Simulation summary

TaNbC2 (R-3m), +1% uniaxial strain along [11-20]; PBEsol; volume 11.0 Å³ per atom
CaCu5-type LaNi5 (P6/mmm); PBEsol; volume 13.7 Å³ per atom; vs measured: volume = 14.42 Å³/atom (diffraction)
GeWO5 (I4mm), at 1.5 GPa; PBE; volume 16.2 Å³ per atom
W7Re (P-4m2); PBEsol; volume 15.8 Å³ per atom
LaPd3Se4 (Pm-3n); PBE; volume 22.6 Å³ per atom
Cd2SSe (P-4m2), ε_biax = +3% in the (110) plane; MACE-MPA-0 (machine-learned potential); volume 28.5 Å³ per atom
Cs5RbBr6 (P2/m), -1.6% uniaxial strain parallel to [100]; PET-OMAD-S+D3(BJ) (machine-learned potential); volume 34.6 Å³ per atom
Ga4P2AsSb (Cm); MACE-MPA-0 (machine-learned potential); volume 23.6 Å³ per atom
Al2NP (R3m), +0.8% uniaxial strain along [1-100]; BLYP; volume 16.2 Å³ per atom
NaInPI (R3m); PBEsol; volume 26.9 Å³ per atom
RhHgPb4 (I422), +0.75% uniaxial strain parallel to [100]; PBE; volume 26.2 Å³ per atom
Al2PAs (P3m1), +3% biaxial strain in the (0001) plane; PBE; volume 23.2 Å³ per atom
ScBP2 (P-3m1), -0.75% uniaxial strain parallel to [0001]; PBE+D3(BJ); volume 13.8 Å³ per atom
Si3C2 (R3m); rev-vdW-DF2; volume 11.9 Å³ per atom
Ni2NBr (P-6m2); SevenNet-0 (machine-learned potential); volume 12.6 Å³ per atom
B2Al5P2As5 (R3m); PET-MAD-S 1.6 (machine-learned potential); volume 19.6 Å³ per atom
KCdI3 (Pm-3m), at 8 GPa; CHGNet 0.3.0 (machine-learned potential); volume 33.5 Å³ per atom
wurtzite GaAs (P63mc); SevenNet-l3i5 (machine-learned potential); volume 23.8 Å³ per atom; vs measured: GaAs (F-43m): volume = 22.59 Å³/atom (diffraction)
B1 SrTe, ε_biax = -3.6% in the (111) plane; PBEsol; volume 34.6 Å³ per atom
LuFeC2 (Amm2); PBE; volume 11.6 Å³ per atom
PdNiSi (P3m1); optB88-vdW (remark: doubtful: it relaxed to a cell whose proportions differ from the given one's by over 8%); volume 13.6 Å³ per atom
LaNi2Sn2 (P4/nmm); PBE; volume 20.6 Å³ per atom
beta-Co, at 10 GPa; PBEsol; volume 10.1 Å³ per atom; vs measured: Co (Fm-3m) at ambient pressure: volume = 11.13 Å³/atom (diffraction)
LiLaMo2O8 (I-4); LAK; volume 13.7 Å³ per atom